* Ca$_{2}$RhIrO$_{6}$ (space group #12), (310)-oriented surface: r²SCAN specific surface energy 1.33 J m⁻²
* GdIrSi3 (space group I4mm): r²SCAN volume 17.2 A^3/atom
* Ta$_{4}$Co$_{2}$N (space group #227): r²SCAN site magnetic moment (max.) 1.34 μB, saturation magnetic polarisation J$_{s}$ 0.36 T, modulus of the electron spin polarization P(E$_{F}$) 59 %, E(lowest non-FM order) − E(FM) 61 meV per magnetic atom
* Ag$_{2}$HgSiO$_{4}$ (space group #42): r²SCAN formation enthalpy -1.22 eV per atom
* chalcopyrite MgSiAs$_{2}$ (space group #122): r²SCAN lattice thermal conductivity along the most conductive direction at 300 K (BTE, r2SCAN) 21.36 W/(m K)
* CdNbO$_{3}$Cl (space group #62): r²SCAN+rVV10 interband spacing to the next-higher band at the electron band edge 0.30 eV, smallest energy separation to the next band among states near the valence band maximum 0.00 eV, m$_{h}$* along the lightest direction 6.97 m0, highest hole effective mass in any crystal direction 10.91 m0, energy separation between the VBM and the opposite-spin valence band edge 0.00 eV, energy separation between the highest and second-highest valence bands at the VBM k-point 0.09 eV
* Hf$_{5}$N$_{4}$ (space group #166), (10-17)-oriented surface: r²SCAN specific surface energy 1.68 J m⁻²
* ZrHSe (space group P-6m2): r²SCAN+rVV10 unscreened plasma frequency along a 5.58 eV, plasma frequency along the b axis 5.58 eV, Drude plasma frequency for E ∥ c 6.25 eV, largest principal plasma frequency 6.25 eV
* Zn3MnS4 (space group I-42m): r²SCAN+U site magnetic moment (max.) 4.30 μB, saturation magnetic polarisation J$_{s}$ 0.00 T, E(lowest non-FM order) − E(FM) -3 meV per magnetic atom
* Mg2HgTe3 (space group Cc): r²SCAN+rVV10 lattice thermal conductivity along the most conductive direction at 300 K (BTE, r2SCAN) 1.28 W/(m K)
* Mg2P2Se6 (space group R-3): HSE calculated energy gap 3.01 eV
* CaGa2O4 (space group P21), (001) surface: r²SCAN+rVV10 specific surface energy 1.31 J m⁻²
* Ho$_{6}$RuO$_{12}$ (space group #148): r²SCAN (remark: 4f moments left out; the magnetic order is undecided) site magnetic moment (max.) 1.11 μB, saturation magnetic polarisation J$_{s}$ 0.09 T, E(lowest non-FM order) − E(FM) 1 meV per magnetic atom
* PtAu (space group P4/mmm), (101) surface: r²SCAN work function 5.51 eV
* RbNa$_{2}$CrO$_{4}$ (space group #11): r²SCAN+U formation enthalpy -1.95 eV per atom
* Cu$_{2}$ZrTe$_{3}$ (space group #12): GGA-PBEsol volume 24.0 A^3/atom
* Ac$_{2}$GeO$_{5}$ (space group #62): r²SCAN bulk modulus B$_{0}$ 132 GPa
* As$_{2}$S$_{2}$O$_{9}$ (space group #14): r²SCAN formation enthalpy -1.26 eV per atom
* 1T-ZrS$_{2}$: r²SCAN+D4 bulk modulus B$_{0}$ 34 GPa; vs observed: bulk modulus 32.7 GPa (powder, synchrotron XRD without pressure medium)
* MgSb2O6 (space group P42/mnm): AMSET without the carriers' screening of phonons (r²SCAN's bands fitted to HSE06's, with spin-orbit coupling) AMSET electron drift mobility at T = 900 K 17 cm²/Vs, maximum n-type power factor at 900 K (AMSET) 2.6 μW/(cm K²), Seebeck coefficient calculated with AMSET at 900 K and an electron concentration of 10¹⁹ cm⁻³ -268 μV/K, ZT at optimal n-type doping (T = 900 K, assumed κ$_{L}$) 0.19, second-best-axis μ$_{n}$ at 900 K computed with AMSET 16 cm²/Vs, electron POP scattering rate at 900 K (undoped crystal) 292.8 per ps
* Ba4PdO6 (space group R-3c): r²SCAN lattice thermal conductivity along the most conductive direction at 300 K (BTE, r2SCAN) 3.27 W/(m K)
* Tb2Ni3B6 (space group Cmmm): r²SCAN (remark: 4f moments left out; the magnetic order is undecided) site magnetic moment (max.) 0.31 μB, saturation magnetic polarisation J$_{s}$ 0.06 T, modulus of the electron spin polarization P(E$_{F}$) 18 %, E(lowest non-FM order) − E(FM) 3 meV per magnetic atom
* Mg$_{6}$AgIn$_{3}$ (space group #11): r²SCAN+rVV10 theoretical density 4.64 g/cc, ΔE vs. competing phases 37 meV per atom, cohesive energy (E$_{coh}$) 2.31 eV per atom, DOS at E$_{F}$ 0.36 per eV per atom
* Na$_{2}$BaSi$_{2}$O$_{6}$ (space group #4): r²SCAN net magnetization 0.00 μ_B/atom
* SrInBi (space group Pnma): r²SCAN visible light transmission (VLT) at 10 nm film thickness 23 %, quasi-static Q$_{LSPR}$ (−ε$_{1}$/ε$_{2}$) at 633 nm 0.00, reflectance (633 nm) 46 %, reflectance contrast between polarisations at 633 nm 21 points, mean imaginary relative permittivity ε″ due to interband transitions in the 800–2500 nm range 10.8, mean absorption cross section per unit volume of a small sphere in water at wavelengths from 700 to 1350 nm 4.15 μm² per μm³
* Nb3Mo (space group Fm-3m), (110) surface: r²SCAN specific surface energy 2.42 J m⁻²
* BaBeSiO4 (space group Cm): r²SCAN percentage of the positive CTE contribution offset by negative-Grüneisen modes at 300 K (r2SCAN) 0.00 %, r2SCAN full-QHA average linear CTE at 300 K 11.2 ppm/°C, mean linear CTE (300–1000 K) mismatch with 5 × 10⁻⁶/K (r2SCAN) 7.23 ppm/°C
* Pb$_{3}$GeO$_{8}$ (space group #71): r²SCAN, quasi-harmonic to first order thermal expansion coefficient along the c axis at 300 K calculated with r2SCAN 9.0 ppm/°C
* Cd$_{2}$Zn$_{2}$TeS$_{3}$ (space group #5), (30-1)-oriented surface: r²SCAN+rVV10 specific surface energy 0.52 J m⁻²
* Nb$_{3}$AlC$_{2}$ (space group #194): r²SCAN, from the optical spectrum intraband plasma frequency 2.45 eV
* MgHg$_{2}$ZnTe$_{4}$ (space group #82): r²SCAN+rVV10 formation enthalpy -0.46 eV per atom
* HfNbN (space group P4/nmm): r²SCAN shear modulus μ 119 GPa, Young's modulus 302 GPa